GFN1-xTB (tight binding) gives monoclinic Mo2S3 (dimolybdenum trisulfide) (space group #11) (remark: doubtful: it relaxed to a cell whose proportions differ from the given one's by over 8%) a mean atomic volume of 19 A^3/atom. In experiments on it, the volume is 16.48 Å³/atom (diffraction).

DFT-LDA gives a neutral Y vacancy defect (VY) in trigonal YPdAs (space group #157) (pure-element reservoirs, 27-atom supercell) (remark: doubtful: it includes the strain energy of another functional's geometry) a ΔE_f of 4.3 eV.